At the r²SCAN level, CuRh5Al9 (R3) (at 9 GPa) shows a cell volume per atom of 14 Å³ per atom.

At the mBJ level, P2SiZn (No. 39) (constrained to the ZnGeP2 lattice) shows a calculated minimum direct energy gap of 0.893 eV. As measured, unstrained P2SiZn (chalcopyrite, I-42d) has a smallest direct gap of 2.98 eV (A transition, pseudodirect material).

According to LDA, InAl5P6 (C222) (-2.25% biaxial strain in the (001) plane, other dimensions held) has a m_e* of 0.33 m₀.

At the r2SCAN+rVV10 level, ZnIn2S4 (P63mc) (remark: doubtful: it includes the strain energy of another functional's geometry) shows a formation enthalpy of -0.8 eV atom⁻¹.

At the PET-MAD-S 1.6 (machine-learned potential) level, L12 AgCu3 (Pm-3m) shows a polycrystalline shear modulus in the Voigt-Reuss-Hill approximation of 45.09 GPa, an E_Hill of 120.4 GPa, an elastic stiffness c11 of 154.9 GPa, an elastic stiffness c12 of 105.3 GPa, an elastic stiffness c44 of 67.20 GPa and a ν_VRH of 0.335.

At the PBEsol level, CuPt4Zn3 (No. 139) shows a cell volume per atom of 14 Å³ per atom.

According to PBEsol, ilmenite NiO3Ti (No. 148) (ε_[0001] = -1%, uniaxial) has a cell volume per atom of 10 Å³ per atom. When unstrained NiO3Ti (R-3) is measured, the volume is 10.08 Å³/atom (diffraction).

According to LDA, Mo2NbS3SeTe2 (No. 8) has a DOS within ~0.2 eV of E_F of 0.346 states/eV per atom.

According to r2SCAN+D3(BJ), ordered VS0.8Se1.2 (No. 156) has a DOS within ~0.4 eV of E_F of 0.632 states/eV per atom.

At the LDA level, ordered Sn0.5Si0.5C (No. 25) shows a DOS within ~0.2 eV of E_F of 0.327 states/eV per atom.

At the MACE-MPA-0+D3(BJ) (machine-learned potential) level, C3H5ClN2S (P21/c) (remark: doubtful: it relaxed to a cell whose proportions differ from the given one's by over 8%) shows a formation enthalpy of -0.2 eV atom⁻¹.

According to HSE06, Pd2Pt7 (No. 189) has a DOS within ~0.2 eV of E_F of 1.278 states/eV per atom, an elastic stiffness c11 of 272.7 GPa, an elastic stiffness c12 of 303.0 GPa, an elastic stiffness c13 of 151.8 GPa, an elastic stiffness c33 of 456.7 GPa and an elastic stiffness c44 of -13.85 GPa.

According to SevenNet-0 (machine-learned potential), HfNb2O8W (No. 65) (remark: doubtful: it relaxed to a cell whose proportions differ from the given one's by over 8%) has a cell volume per atom of 13 Å³ per atom.

At the r²SCAN level, Pb3SeTe2 (No. 139) shows a formation enthalpy of -0.5 eV atom⁻¹.

According to r²SCAN, TiAlN2 (R-3m) has a DOS within ~0.2 eV of E_F of 0.325 states/eV per atom and a Fermi velocity averaged over the Fermi surface of 5.043 10⁵ m/s.

According to PBEsol, Br6CdCs2Pd (No. 139) has a cell volume per atom of 32 Å³ per atom.

According to r²SCAN, MgSc2N (P63/mmc) (+3% biaxial strain in the (0001) plane) has a cell volume per atom of 19 Å³ per atom.

At the HSE06 level, Fe7Ni3 (No. 12) (ε_[001] = +2%, uniaxial) shows a calculated bandgap energy of 0.0 eV.

According to r2SCAN-L, CO2 (No. 60) (P = 3 GPa) (remark: doubtful) has a harmonic mean of the directional hole effective masses of 2.655 m₀.

At the SevenNet-l3i5 (machine-learned potential) level, CNbTi (No. 160) shows a lowest optical phonon frequency at Γ (imaginary shown as negative) of 155.6 1/cm.

At the SevenNet-l3i5 (machine-learned potential) level, rock-salt YSe (Fm-3m) (-1.6% uniaxial strain along [001]) shows a cell volume per atom of 24 Å³ per atom. Measurements on unstrained YSe (Fm-3m) find a volume of 23.76 Å³/atom (diffraction).

According to PBEsol, Cd2Mg2Se5Zn (No. 160) has a cell volume per atom of 21 Å³ per atom.

According to MACE-MPA-0 (machine-learned potential), GaPt9Sc2 (No. 123) has an elastic stiffness c44 of 97.98 GPa, a ν_VRH of 0.330, a polycrystalline longitudinal elastic wave velocity v_l of 4.244 km s⁻¹, a transverse sound velocity v_t of the polycrystalline aggregate of 2.137 km s⁻¹ and a Debye temperature Θ_D from the average sound velocity of 283.5 K.

At the GFN1-xTB (tight binding) level, NbSe4Zr (No. 10) (remark: doubtful: it relaxed to a cell whose proportions differ from the given one's by over 8%) shows a cell volume per atom of 21 Å³ per atom.